| Compound | Symmetry | Theory | Mean atomic volume [Å³ per atom] | measured |
|---|---|---|---|---|
| Na₂BiSbO₆ | R3 | HSE06 | 13.7 | - |
| TiRu₂Al₂ | I4/mmm | r²SCAN | 14.0 | - |
| CuTc₂O₈ | P1̄ | r2SCAN+U+rVV10 | 14.2 | - |
| CaIrO3 | P21/c | r²SCAN | 11.9 | CaIrO3 (Cmcm): volume 11.34 Å³/atom (diffraction) |
| fergusonite LuTaO₄ | C2/c | r²SCAN | 11.8 | LuTaO4 (P2/c): volume 11.92 Å³/atom (diffraction) |
| LiFeAsO₃ | P1 | r2SCAN+U | 12.9 | - |
| Li₄₈TcO₂₂N | Pm | r²SCAN | 8.0 | - |
| YSe₂ | Immm | r²SCAN | 25.8 | - |
| OsAs2Se | P21/c | r²SCAN | 19.7 | - |
| Cu₂Te₃ | Pmma | r²SCAN | 25.1 | - |
| Fe₁₄Cu₃Al₁₀Si | Pmm2 | r²SCAN | 12.5 | - |
| LaCoO₃ | P2₁/m | r2SCAN+U | 12.8 | LaCoO3 (Pm-3m): volume 11.15 Å³/atom (diffraction) |
| PdBi | P6₃/mmc | r²SCAN | 22.6 | volume 22.04 Å³/atom (diffraction) |
| Co₄Sb₉As₃ | R3̄ | r2SCAN+rVV10 | 21.4 | - |
| BaSrCuScO₃Se | P4/nmm | HSE06+D3 | 16.2 | - |
| Rb₃TlF₄ | Pm3̄m | r²SCAN | 22.1 | - |
| BiAlTeO₆ | P3̄1c | r²SCAN | 12.4 | - |
| Tl₂Ba₂Cu₃F₁₂ | Pn3̄ | r²SCAN | 15.1 | - |
| Ti2V5W5Cd6 | Pmma | r²SCAN | 17.0 | - |
| SnGe₉ | P2₁ | r2SCAN+rVV10 | 23.6 | - |
| zinc-blende GaN | - | HSE06+D3 | 11.1 | GaN (P63mc): volume 11.52 Å³/atom (diffraction) |
| AlNbTe₂Br₅ | C2/m | r2SCAN+rVV10 | 33.2 | - |
| Pt4Ag3Au5 | Cm | r²SCAN | 16.5 | - |
| Ga(OH)₂Cl | P2₁/c | r²SCAN | 11.4 | - |